Simulation summary

compound	space group	system	theory	remark	result	experiment
(1 1 1) vacancy-ordered double perovskite rubidium hexachlorotellurate surface	-	thickness t = 12.2 Å	DFT (r2SCAN)	-	theoretical smallest direct gap 3.065 eV	-
monoclinic PdNi3Si4	#6	Cu-on-Ni substitution (Cu_Ni) (site 3 of 3), on 1 of 12 sublattice sites	MACE-MPA-0 (machine-learned potential)	doubtful: it relaxed to a cell whose proportions differ from the given one's by over 8%	substitution energy 1.2 eV	-
(0 0 1) cubic PtSnSe surface	#198	thickness t = 12.7 Å	DFT-PBEsol	-	ionization potential 5.1 eV	-
(1 0 0) monoclinic Hf3Zr2N5 surface	#12	thickness t = 14.0 Å	DFT-PBE	-	surface energy 2.4 J/m2	-
monoclinic HfTiNb2O8	#8	-	DFT-PBEsol	-	volume 12 Å³/atom	-
(0 1 0) orthorhombic HfTiNbN3 surface	#44	thickness t = 4.4 Å	DFT-PBEsol	-	mean distance to the nearest neighbour 2.135 Å; distance between the film's outermost nuclei 2.583 Å; shortest distance between two atoms 2.102 Å	-
(1 0 0) orthorhombic In2NAs surface	#31	thickness t = 7.8 Å	DFT-PBE	-	ionization potential 5.1 eV	-
Ni2GeSi	Pmn21	(100) surface, 8.5 Å film	optB88-vdW	doubtful: it includes the strain energy of another functional's geometry	surface energy 1.8 J/m2	-
(1 0 0) tetragonal GaAlTeO6 surface	#113	thickness t = 4.6 Å	HSE06@PBE	-	electron affinity 5.9 eV	-
Hf2S3Se	P3m1	-	r2SCAN+D3(BJ)	-	theoretical widest gap near the Fermi level 0.956 eV; theoretical gap between filled and empty levels 0.956 eV	-
triclinic TaNbPN	#1	-	hybrid DFT (HSE06)	-	theoretical band gap 0.2 eV	-
manganese bromide	-	sheet	hybrid DFT (HSE06)	-	ionization potential 7.3 eV	-
cinnabar cadmium telluride	-	Sb-on-Te substitution (Sb_Te), on 1 of 12 sublattice sites	DFT (LDA)	doubtful: it includes the strain energy of another functional's geometry	substitution energy 1.1 eV	-
tetragonal CsRbSnI4Br2	#119	-	PET-OMAD-S (machine-learned potential)	-	volume 40 Å³/atom	-
PdNiSi2	P21/m	(010) surface, 10.2 Å film	DFT (r2SCAN)	-	work function 4.8 eV	-
monoclinic Ge3SiO8	#5	-	DFT-PBEsol	-	formation energy -2.0 eV/atom	-
triclinic Ca4HfSn3O12	#2	-	HSE06@PBE	-	theoretical band gap 5.2 eV	-
(0 0 1) rock-salt hafnium mononitride surface	-	thickness t = 20.4 Å	AM05	-	density of states within about 0.2 eV of the Fermi level 0.311 states/eV per atom	-
B2 SmCd	-	-	DFT (r2SCAN)	-	magnetic moment 3.0 μB/atom	saturation moment per atom 0.025 μB (polycrystal, 77 K, magnetization)
YNi2B2C	I4/mmm	(100) surface, 7.0 Å film	DFT-PBE	doubtful: it includes the strain energy of another functional's geometry	surface energy 2.2 J/m2	-
(1 1 0) tetragonal V2MnCo surface	#123	thickness t = 8.1 Å	rev-vdW-DF2	doubtful: it includes the strain energy of another functional's geometry	surface energy 2.7 J/m2	-
Pb2SSe	Pmmn	-	PET-OMat-S (machine-learned potential)	-	volume 29 Å³/atom	-
trigonal PtSeTe	#156	-	vdW-DF2	-	density of states within about 0.4 eV of the Fermi level 0.310 states/eV per atom	-
BiSbTe3	R3m	sheet, 1 layer	r2SCAN+rVV10	doubtful	ionization potential 5.3 eV	-